Computed values

Experiment gives unstrained PbTiO3 (I4/m) a volume of 14.65 Å³/atom (293 K, diffraction). At the CHGNet 0.3.0 (machine-learned potential) level, pre-perovskite PbTiO3 (space group I4/m) (+1% biaxial strain in the (001) plane) shows a volume of 15.7 Å³ per atom.
At the PBE level, Co2WMoO8 (space group P2) shows a volume of 11.0 Å³ per atom.
According to PBEsol, Au2AgSn (space group C2/m) (P = 0.5 GPa) has a volume of 18.6 Å³ per atom.
When Cs2HfI6 (Fm-3m) is measured, the volume is 43.46 Å³/atom (diffraction). At the r2SCAN level, Cs2HfI6 (space group Fm-3m) shows a volume of 45.6 Å³ per atom.
According to SevenNet-l3i5 (machine-learned potential), MgHg2CoO4 (space group Cm) has a volume of 15.0 Å³ per atom.
According to LDA+SOC, Al4P2AsSb (space group Pmm2) has a volume of 22.7 Å³ per atom.
When unstrained SrTiO3 (Pm-3m) is measured, the volume is 11.91 Å³/atom (diffraction). At the PBEsol level, cubic strontium titanate (space group Pm-3m) (-1.6% equibiaxial strain in (001)) shows a volume of 11.5 Å³ per atom.
According to rev-vdW-DF2, ZnCu2O3 (space group P4/nmm) has a volume of 12.5 Å³ per atom.
According to PBE, Cs2AuTlI6 (space group P4/mmm) (P = 8 GPa) has a volume of 35.3 Å³ per atom.
According to LDA, WMoCSi (space group Pmm2) (+0.5% equibiaxial strain in (100)) has a volume of 12.5 Å³ per atom.
According to PET-MAD-S 1.6 (machine-learned potential), Cd4TeSSe2 (space group P3m1) has a volume of 29.4 Å³ per atom.
At the r2SCAN+D3(BJ) level, ScB5N6 (space group P3m1) shows a volume of 10.5 Å³ per atom.